First-principles data

Crystal	Symmetry	Case	Functional	Remark	Result	lab value
ZrHf3Na2N6	Cm, No. 8	-	r2SCAN	-	theoretical density 8.263 g/cm^3; mean distance to the closest neighbouring atom 2.225 Å; a-axis length 17.57 Å; cell length b 3.248 Å; unit cell dimension c 5.626 Å; angle between the a and c axes of the conventional cell 108.7 degrees	-
Ir2CuTa	Fm-3m	-	MS0	-	V/N 14.2 Å³/atom	-
Sn3In7	C2/m, No. 12	-	r2SCAN	without LO-TO splitting	highest optical phonon frequency at Γ 108 cm-1	-
Sn5Si7	Cm, No. 8	-	SG4	-	density of states within about 0.4 eV of the Fermi energy 0.149 states/eV per atom	-
Cu3Au-type Mn3Ge	-	+2.4% strain along [001], no Poisson relaxation	LAK	-	density of states within about 0.2 eV of the Fermi energy 0.961 states/eV per atom; average v_F 3.803 10⁵ m/s; near-E_F spin polarization -62.47 %; highest spin magnetic moment among all atomic sites 3.957 Bohr magnetons	unstrained Mn3Ge (Pm-3m): ordered moment = 0.87 μB (powder, for Mn, saturation magnetisation per Mn)
In3Ru	P42/mnm, No. 136	sheared by +1.2% between the [001] and [110] axes	v2-sregTM	-	calculated VBM–CBM gap 0.21 eV	-
ZrCd6O8	Fm-3m, No. 225	-	r²SCAN+D3(BJ)	-	E_form -1.70 eV atom⁻¹	-
MoWTaAg	Cmm2, No. 35	-	PBEsol	-	softest optical mode frequency at q = 0 (negative if unstable) 27.56 cm-1; electron-phonon coupling strength λ 0.748; conduction-electron mean free path at 300 K 5.142 nm	-
ZrHf3O8	P1, No. 1	-	MACE-MPA-0 (machine-learned potential)	-	V/N 11.9 Å³/atom	-
Ag2ZnSnTe4	I-4	-	N12	-	E_form -0.19 eV atom⁻¹	-
ZnBa2	Amm2, No. 38	at the lattice parameters of Ba2Au	r2SCAN	-	density of states within about 0.2 eV of the Fermi energy 0.956 states/eV per atom; average v_F 2.733 10⁵ m/s; Drude plasma energy ħω_p averaged over directions 2.250 eV; direction-averaged resistivity scaling figure of merit (ρ_0λ) 32.38 10⁻¹⁶ Ω m²	-
SrCuRuGe2	I-4m2	-	PBEsol	without LO-TO splitting	highest optical phonon frequency at Γ 252 cm-1	-